Simulation summary

[rev-vdW-DF2] tungsten diselenide (WSe2) (P-6m2): directionally averaged hole effective mass (harmonic mean) = 1.001 m_0; vs experiment: WSe2 (monolayer, P63/mmc): hole mass 0.45 m_e (monolayer, temperature dependence of Shubnikov-de Haas oscillation amplitude)